Calculated properties

## Hg₂SO₄ [P2/c]
r2SCAN meta-GGA results
formation energy: -1.05 eV/atom
observed: formation enthalpy = -743.1 kJ/mol (monoclinic, 298 K)

## Lu-Mg-In compound LuMgIn [P6̄2m]
r2SCAN meta-GGA results
formation energy: -0.42 eV/atom

## CdZnV2O6 [P-1]
r2SCAN meta-GGA results
formation energy: -2.16 eV/atom

## titanium chloride TiCl₃ [C2/m]
r2SCAN+U+rVV10 results
formation energy: -1.86 eV/atom
observed: TiCl3 (phase not stated): formation enthalpy = -172.3 kcal/mol (298 K, reduction equilibria)

## BeSiN2 [Pmc21]
HSE06 hybrid DFT results
formation energy: -1.31 eV/atom

## Zr-Cu-Sn compound Zr₆CuSn [Fm3̄m]
DFT (PBEsol) results
formation energy: -0.25 eV/atom

## KPH₂ [P2₁/m]
r2SCAN meta-GGA results
formation energy: -0.35 eV/atom

## AgI [F-43m]
r2SCAN+D4 results
formation energy: -0.28 eV/atom
observed: formation enthalpy = -14.91 kcal/mol (zinc blende (γ))

## Ca-Cu compound Ca₃Cu₄ [R3̄m]
r2SCAN meta-GGA results
formation energy: -0.09 eV/atom

## AlSb2Te2Br5 [P-1]
r2SCAN+D4 results
formation energy: -0.69 eV/atom

## lithium titanium oxide LiTi₂O₄ [Imma]
r2SCAN+U results
formation energy: -3.07 eV/atom

## CaHf₃S₆F₂ [R3̄m]
r2SCAN+rVV10 results
formation energy: -2.38 eV/atom

## cesium lanthanum chloride CsLa₂Cl₅ [I4/mcm]
HSE06+D3 results
formation energy: -2.38 eV/atom

## beryllium boride BeB₄ [Cmc2₁]
DFT (PBE) results
formation energy: 0.24 eV/atom
observed: BeB4 (phase not stated): formation enthalpy = -0.18 eV/atom (298 K)

## titanium nitride Ti₂N [P3̄m1]
r2SCAN meta-GGA results
formation energy: -1.43 eV/atom
observed: Ti2N (P42/mnm): formation enthalpy = -1.373 eV/atom (handbook value quoted as experimental)

## Sr-Au-Ga compound SrAu₄Ga₄ [P4/nbm]
r2SCAN meta-GGA results
formation energy: -0.43 eV/atom

## AuTaCl7 [P1]
r2SCAN+D4 results
formation energy: -1.22 eV/atom

## magnesium nitride Mg₃N₂ [R3̄c]
r2SCAN meta-GGA results
formation energy: -0.87 eV/atom
observed: Mg3N2 (cubic, Ia-3): formation enthalpy = -461 kJ/mol

## Np-Ga compound NpGa₆ [P4/nbm]
r2SCAN meta-GGA results
formation energy: -0.26 eV/atom

## RhPdSi [Pnma]
r2SCAN meta-GGA results
formation energy: -0.75 eV/atom

## KSb4F13 [I-4]
r2SCAN meta-GGA results
formation energy: -2.59 eV/atom

## Eu₂O₂(SO₄) [I4̄2m]
r2SCAN meta-GGA results
formation energy: -2.50 eV/atom

## lithium nickel gallium germanide Li₄Ni₃GaGe₂ [R3m]
r2SCAN meta-GGA results
formation energy: -0.33 eV/atom

## uranium rhodium silicide U₂Rh₃Si₅ [Ibam]
r2SCAN meta-GGA results
formation energy: -0.84 eV/atom